Computed values

HSE06 hybrid DFT run on calcium metatantalate in Pnma, No. 62 finished: calculated direct gap E_g^dir = 5.11 eV, volumetric mass density = 7.38 g cm⁻³, energy relative to competing phases = -25 meV atom⁻¹
HSE06 hybrid DFT run on CaB4O6F2 in P-1 finished: calculated direct gap E_g^dir = 7.80 eV
HSE06 hybrid DFT run on hexagonal Bi2Ge2Te5 in P-3m1, No. 164 finished: calculated direct gap E_g^dir = 1.03 eV
HSE06 hybrid DFT run on GaO8V3 in P2_1/m, No. 11 finished: calculated direct gap E_g^dir = 2.54 eV, volumetric mass density = 4.30 g cm⁻³, energy relative to competing phases = 18 meV atom⁻¹
HSE06 hybrid DFT run on TiSn2O6 in P42/mnm finished: calculated direct gap E_g^dir = 3.58 eV, volumetric mass density = 6.15 g cm⁻³, energy relative to competing phases = 39 meV atom⁻¹
HSE06 hybrid DFT run on AlKTe2 in C2/c, No. 15 finished: calculated direct gap E_g^dir = 2.85 eV
HSE06 hybrid DFT run on AgInSeTe in I2_12_12_1, No. 24 finished: calculated direct gap E_g^dir = 0.92 eV, calculated energy gap including spin-orbit interaction = 0.75 eV
HSE06 hybrid DFT run on K2MoO4 in C2/m finished: calculated direct gap E_g^dir = 6.18 eV, calculated energy gap including spin-orbit interaction = 6.02 eV, volumetric mass density = 3.03 g cm⁻³, energy relative to competing phases = -153 meV atom⁻¹; vs expt.: density = 3.105 g/cm³ (monoclinic, X-ray powder diffraction)
HSE06+D3 run on chalcopyrite cadmium silicon diarsenide finished: calculated direct gap E_g^dir = 1.69 eV, calculated energy gap including spin-orbit interaction = 1.64 eV, volumetric mass density = 5.24 g cm⁻³, energy relative to competing phases = -45 meV atom⁻¹; vs expt.: band gap = 1.6 eV, band gap = 1.55 eV (chalcopyrite), density = 5.12 g/cm³ (chalcopyrite, from lattice constants)
HSE06 hybrid DFT run on sodium metathioantimonite in C2/m, No. 12 finished: calculated direct gap E_g^dir = 0.87 eV, calculated energy gap including spin-orbit interaction = 0.85 eV; vs expt.: NaSbS2 (C2/c): optical gap = 1.73 eV (at room temperature, by diffuse reflectance, on a powder); NaSbS2 (alloy, Fm-3m): smallest direct gap = 2.0 eV (film, optical absorption)
HSE06 hybrid DFT run on Mg7Al22O40 in Cm finished: calculated direct gap E_g^dir = 5.60 eV
HSE06 hybrid DFT run on Cs2S4Zn3 in Ibam, No. 72 finished: calculated direct gap E_g^dir = 3.89 eV, calculated energy gap including spin-orbit interaction = 3.86 eV, volumetric mass density = 4.15 g cm⁻³, energy relative to competing phases = -31 meV atom⁻¹; vs expt.: density = 4.22 g/cm³ (Cs2Mn3S4 type, directly measured density)